| crystal | space group | system | method | volume [Å³/atom] | experiment |
|---|---|---|---|---|---|
| 4H-silicon carbide | #186 | - | PET-OMat-S (machine-learned potential) | 10.5 | SiC (R3m): volume 10.35 Å³/atom (diffraction) |
| GeAs2S2Te2 | #44 | - | r²SCAN | 26.6 | - |
| Hf2Ti2CN3 | #25 | under biaxial strain of -1.5% in the (010) plane | PET-OMAD-S (machine-learned potential) | 10.3 | - |
| Nb4TiCN4 | #160 | under an applied pressure of 7.5 GPa | r²SCAN | 10.4 | - |
| MoFeCo2P2 | P-62m | +3% uniaxial strain along [0001] | GGA-PBE | 11.7 | - |
| WReS2Se2 | #187 | - | r2SCAN+rVV10 | 19.0 | - |
| GaAlP2 | #156 | - | GGA-PBE | 20.9 | - |
| CuGaSTe | #24 | under biaxial strain of -0.8% in the (010) plane | PET-OMAD-S (machine-learned potential) | 22.2 | - |
| CuGe2Zn3O6 | P4mm | at 3 GPa | rev-vdW-DF2 | 13.2 | - |
| InAl4P5 | #160 | - | GGA-PBEsol | 21.4 | - |
| AgMnSi3O8 | Pc | - | PBE+U | 14.4 | - |
| SnRuAs2 | #160 | under an applied pressure of 1 GPa | TPSS | 24.1 | - |
| La2Pd2ZnSn | #7 | - | GGA-PBEsol | 22.8 | - |
| Ni | Fm-3m | - | GGA-PBEsol | 10.4 | volume 10.94 Å³/atom (293 K, diffraction) |
| simple cubic bismuth | - | - | r2SCAN+rVV10 | 34.0 | Bi (R-3m): volume 35.38 Å³/atom (diffraction) |
| AuTlSe2 | #119 | under biaxial strain of +0.5% in the (001) plane | r²SCAN | 26.0 | - |